intermetallic NbRuAl2 (I-4m2)
functional: DFT-PBEsol
a-axis lattice constant: 3.943 Å
lattice parameter c: 7.692 Å
theoretical density: 6.884 g/cm^3
average nearest-neighbour interatomic distance: 2.754 Å

niobium molybdenum sulfide NbMoS4 (P-6m2), +0.5% uniaxial strain along [1-100]
functional: PBE+D3(BJ)
a-axis lattice constant: 3.233 Å
lattice parameter c: 11.95 Å
theoretical density: 4.881 g/cm^3
average nearest-neighbour interatomic distance: 2.432 Å
minimum first-shell distance around S: 2.414 Å
longest S bond length in the first coordination shell: 2.452 Å

GeSe (germanium selenide), 2D form
functional: DFT-PBEsol
a-axis lattice constant: 3.941 Å
lattice parameter b: 4.052 Å
average nearest-neighbour interatomic distance: 2.506 Å
thickness excluding van der Waals radii: 2.651 Å
minimum first-shell distance around Ge: 2.506 Å
longest Ge bond length in the first coordination shell: 2.669 Å

orthorhombic calcium chloride (Pnnm)
functional: DFT-PBEsol
a-axis lattice constant: 6.175 Å
lattice parameter b: 6.413 Å
lattice parameter c: 4.119 Å
theoretical density: 2.260 g/cm^3
average nearest-neighbour interatomic distance: 2.715 Å
minimum first-shell distance around Cl: 2.715 Å
expt.: a = 6.24, c = 4.2 Å (on the paper's own axes), density 2.15 g/cm³ (given as specific gravity)

B2 PdCu
functional: DFT-r2SCAN
a-axis lattice constant: 2.984 Å
theoretical density: 10.62 g/cm^3
average nearest-neighbour interatomic distance: 2.584 Å
expt.: a = 2.995 Å (CsCl type (B2))

berthierite (FeSb2S4) (Pnma), -2.4% uniaxial strain along [100]
functional: DFT-r2SCAN
remark: doubtful
a-axis lattice constant: 11.04 Å
lattice parameter b: 3.663 Å
lattice parameter c: 13.96 Å
theoretical density: 5.031 g/cm^3
average nearest-neighbour interatomic distance: 2.363 Å
minimum first-shell distance around S: 2.246 Å
expt.: FeSb2S4 (orthorhombic berthierite, Pnma): a = 11.385, b = 3.765, c = 14.147 Å (Pnma setting, powder XRD, on the paper's own axes); unstrained FeSb2S4 (berthierite, Pnma): density 4.64 g/cm³

In2Al4NSb5 (P3m1), at 4.5 GPa
functional: DFT-PBEsol
a-axis lattice constant: 4.133 Å
lattice parameter c: 20.76 Å
theoretical density: 5.193 g/cm^3
average nearest-neighbour interatomic distance: 2.463 Å
minimum first-shell distance around Al: 1.839 Å
longest Al bond length in the first coordination shell: 2.620 Å

FeCrSi2 (P21)
functional: DFT-PBEsol
a-axis lattice constant: 4.493 Å
lattice parameter b: 4.456 Å
lattice parameter c: 4.495 Å
theoretical density: 6.054 g/cm^3
average nearest-neighbour interatomic distance: 2.274 Å
β (conventional cell): 90.87 deg

yttrium scandium nitride YSc2N3 (P-3m1)
functional: DFT-PBE
a-axis lattice constant: 3.290 Å
lattice parameter c: 8.053 Å
theoretical density: 4.857 g/cm^3
average nearest-neighbour interatomic distance: 2.311 Å

ordered Ba1.5Sr1.5MnN3 (P-6), +3% biaxial strain in the (0001) plane
functional: DFT-PBEsol
a-axis lattice constant: 8.150 Å
lattice parameter c: 5.211 Å
theoretical density: 4.812 g/cm^3
average nearest-neighbour interatomic distance: 2.124 Å
minimum first-shell distance around Mn: 1.699 Å
longest Mn bond length in the first coordination shell: 1.722 Å

manganese palladium telluride MnPdTe2 (P-3m1)
functional: DFT-PBEsol
a-axis lattice constant: 4.127 Å
lattice parameter c: 5.692 Å
theoretical density: 8.237 g/cm^3
average nearest-neighbour interatomic distance: 2.768 Å
minimum first-shell distance around Mn: 2.761 Å
longest Mn bond length in the first coordination shell: 2.846 Å

VSnSe4, sheet, -2% uniaxial strain in its plane, at right angles to a shortest lattice vector
functional: DFT-PBEsol
a-axis lattice constant: 3.483 Å
lattice parameter b: 6.440 Å
average nearest-neighbour interatomic distance: 2.512 Å
thickness excluding van der Waals radii: 3.154 Å
minimum first-shell distance around V: 2.457 Å
longest V bond length in the first coordination shell: 2.505 Å